Calculated properties

1. HfNi (P4/nmm): PBEsol E_form -0.29 eV/atom [measured: HfNi (Cmcm): formation enthalpy -96.6 kJ/mol (298 K, direct synthesis calorimetry)]
2. Sn2GeSiO6 (R3): HSE06 (remark: doubtful: it includes the strain energy of another functional's geometry) E_form -1.86 eV/atom
3. MgZrIrCo (F-43m): PBEsol E_form -0.46 eV/atom
4. Mg3Zn2S5 (R3m): PBEsol+D3(BJ) (remark: doubtful: it includes the strain energy of another functional's geometry) E_form -1.22 eV/atom